First-principles data

## Ag2CuAl9 (space group C2/m)
PBEsol results
electronic density of states near the Fermi level (within about 0.4 eV): 0.316 states/eV per atom

## orthorhombic ZrCuAl (space group Imma, No. 74), +3% uniaxial strain along [010]
EAM (force field) results
mean atomic volume: 16.6 A^3/atom

## monoclinic Sr2HfIrO6 (space group C2/m, No. 12)
MACE-MPA-0 (machine-learned potential) results
mean atomic volume: 13.3 A^3/atom

## TiRuAl2 (space group F-43m), +2.25% biaxial strain in the (111) plane
HSE06 results
computed VBM–CBM gap: 0.58 eV

## monoclinic Ge4Si7C (space group Pm, No. 6)
SG4 results
remark: doubtful: it includes the strain energy of another functional's geometry
enthalpy of formation: 0.17 eV/atom

## trigonal NiTi (space group P-3, No. 147), +1% uniaxial strain along [0001], other dimensions held
PBEsol results
electronic density of states near the Fermi level (within about 0.4 eV): 1.188 states/eV per atom
strain energy: 0.861 meV atom⁻¹
uniaxial stress σ (positive in tension): 2.022 GPa

## cristobalite-type GeO2 (space group P41212, No. 92), -2% uniaxial strain along [100]
HSE06 results
computed VBM–CBM gap: 5.57 eV
lab value: unstrained GeO2 (amorphous): optical gap 5.63 eV

## monoclinic Ca2WSeO8 (space group P2/c, No. 13), +2.25% uniaxial strain along [100], other dimensions held
PET-OMAD-S+D3(BJ) (machine-learned potential) results
strain energy: 2.822 meV atom⁻¹
uniaxial stress σ (positive in tension): 3.223 GPa

## Y2C3N6 (space group C2/m), +1% uniaxial strain along [010]
HSE06 results
a-axis length: 14.24 Å
b lattice parameter: 3.824 Å
lattice constant c: 5.200 Å
density ρ: 3.514 g/cm³
⟨dNN⟩: 1.421 Å
shortest center-to-vertex distance in the Y coordination polyhedron: 2.333 Å

## triclinic C6H17SbN2O5 (space group P-1, No. 2)
r2SCAN results
remark: doubtful: it includes the strain energy of another functional's geometry
enthalpy of formation: -0.47 eV/atom

## Mg2YPO6 (space group R3)
SevenNet-l3i5 (machine-learned potential) results
bulk modulus K: 160 GPa

## Ta4AlSn (space group I422)
r2SCAN+SOC results
mean atomic volume: 18.2 A^3/atom

## tetragonal FeZn (space group P4/mmm, No. 123)
SevenNet-l3i5 (machine-learned potential) results
enthalpy of formation: -0.05 eV/atom

## hexagonal BaAlGe (space group P-6m2, No. 187)
r2SCAN results
mean atomic volume: 28.4 A^3/atom

## rhombohedral PbFeC2O6 (space group R-3m, No. 166)
r2SCAN results
mean atomic volume: 11.9 A^3/atom

## BaSrPdAg3Ga4 (space group I212121)
r2SCAN results
a-axis length: 6.420 Å
b lattice parameter: 6.438 Å
lattice constant c: 21.48 Å
density ρ: 6.987 g/cm³
⟨dNN⟩: 2.780 Å
shortest center-to-vertex distance in the Pd coordination polyhedron: 2.576 Å

## trigonal ZnHg5S2Te4 (space group P3m1, No. 156), on the lattice of CdHg5S2Te4
PET-OMat-S (machine-learned potential) results
bulk modulus K: 32 GPa

## tetragonal Cr2Ru3Ga (space group P4/mmm, No. 123)
PBEsol+DMFT results
largest lasting magnetic moment of any d shell in the paramagnetic regime: 1.224 Bohr magnetons
maximum short-time (τ = 0) d-shell moment: 2.334 Bohr magnetons
m*/m_band: 1.955

## orthorhombic Sr4GaSi3 (space group Pmm2, No. 25), -0.5% uniaxial strain along [001]
PBEsol results
mean atomic volume: 27.6 A^3/atom

## triclinic YSc2Hf3C5N (space group P1, No. 1)
PBEsol results
mean atomic volume: 12.6 A^3/atom

## Al2Se3 (space group Imm2)
HSE06 results
remark: doubtful
electron effective mass m*: 0.36 mₑ

## monoclinic Ce2CoGe (space group P21/m, No. 11)
MACE-MPA-0 (machine-learned potential) results
enthalpy of formation: -0.49 eV/atom

## rhombohedral Ga4Al3SbAs6 (space group R3m, No. 160)
SCAN results
remark: doubtful: it includes the strain energy of another functional's geometry
enthalpy of formation: -0.40 eV/atom

## TiMo5Ir2 (space group P-4m2), +3% uniaxial strain along [100]
r2SCAN results
mean atomic volume: 15.6 A^3/atom

## monoclinic AsNS2F6 (space group C2/m, No. 12)
HSE06+D3 results
a-axis length: 9.513 Å
lattice constant c: 5.251 Å
density ρ: 2.697 g/cm³
⟨dNN⟩: 1.661 Å
conventional unit cell angle β: 91.01 deg
lab value: a = 9.554, b = 6.597, c = 5.302 Å (single crystal, 293 K, single-crystal X-ray diffraction, on the paper's own axes), density 2.66 g/cm³ (monoclinic, single crystal, 293 K, X-ray density, X-ray diffraction)

## Sc2GeSe4 (space group C2/m)
MACE-MPA-0 (machine-learned potential) results
enthalpy of formation: -1.26 eV/atom

## orthorhombic FeAu2In (space group Pmmm, No. 47)
r2SCAN results
enthalpy of formation: 0.03 eV/atom

## cubic Hf3Pt (space group Pm-3n, No. 223)
r2SCAN results
mean atomic volume: 19.5 A^3/atom

## orthorhombic MnAlB (space group Cmmm, No. 65)
r2SCAN results
enthalpy of formation: -0.27 eV/atom

## Sc2CrNi9 (space group P4/mmm)
PBEsol results
mean atomic volume: 11.6 A^3/atom

## tetragonal Bi2O2Se (space group I4/mmm, No. 139), -2.4% uniaxial strain along [100], other dimensions held
r2SCAN results
harmonic mean of the directional hole effective masses: 0.499 mₑ
strain energy: 6.230 meV atom⁻¹
uniaxial stress σ (positive in tension): -4.249 GPa
lab value: unstrained Bi2O2Se (I4/mmm): hole mass 2.41 m_e (single crystal, longitudinal, ARPES)

## orthorhombic CoGaGe (space group Pnma, No. 62), -1.5% biaxial strain in the (001) plane
r2SCAN results
electronic density of states near the Fermi level (within about 0.4 eV): 0.552 states/eV per atom
strain energy: 3.525 meV atom⁻¹
average in-plane stress (tensile positive): -2.886 GPa